Calculated properties

Formula	Symmetry	System	Method	Remark	Volume per atom [A^3/atom]	experimental value
Ni<sub>2</sub>CoGeSi<sub>2</sub>	Pm, no. 6	(001) biaxial strain, ε = +3%	PET-OMat-S (machine-learned potential)	-	12	-
Nb<sub>6</sub>CN<sub>5</sub>	P2/m, no. 10	-	PET-OMat-S (machine-learned potential)	-	11	-
yttrium orthotantalate (YTaO<sub>4</sub>)	P-4m2, no. 115	external pressure of 4.5 GPa	DFT-PBEsol	-	11	YTaO4 (P2/c) at ambient pressure: volume 12.21 Å³/atom (diffraction)
GeHf<sub>2</sub>O<sub>6</sub>	C2, no. 5	-	MACE-MPA-0+D3(BJ) (machine-learned potential)	-	19	-
elemental silver (Ag)	-	-	LAK	-	19	volume 16.87 Å³/atom (diffraction)
antiperovskite GaCr<sub>3</sub>N	-	-1.5% axial strain in the [111] direction	DFT (LDA)	-	10	-
Sn<sub>5</sub>MgO<sub>6</sub>	Cm, no. 8	+2.4% axial strain in the [010] direction	CHGNet 0.3.0 (machine-learned potential)	-	20	-
ZrPtS4	P2/m	-	PBE+D3(BJ)	-	20	-
Al<sub>2</sub>GaP<sub>3</sub>	Cc, no. 9	(010) biaxial strain, ε = +2.4%	PET-MAD-S 1.6+D3(BJ) (machine-learned potential)	-	21	-
NiFeB<sub>2</sub>	I4<sub>1</sub>md, no. 109	-	DFT-PBEsol	-	8	-
Mo<sub>3</sub>ZrTe<sub>8</sub>	Pm, no. 6	-	rVV10	-	27	-
Al<sub>4</sub>P<sub>2</sub>BiSb	Pmm2, no. 25	-	DFT-PBE	-	26	-
beta-chromic phosphate	Cmcm, no. 63	-	DFT-r2SCAN	not the ground state	10	CrPO4 (Imma): volume 11.74 Å³/atom (diffraction)
In2ScAlN4	Cm	+2% uniaxial strain along [100]	DFT-r2SCAN	-	14	-
Ba2ZrTiO6	P4/mmm	-	DFT-PBEsol	-	14	-
AgPt	P-6m2, no. 187	+1.5% axial strain in the [0001] direction	DFT-r2SCAN	-	16	-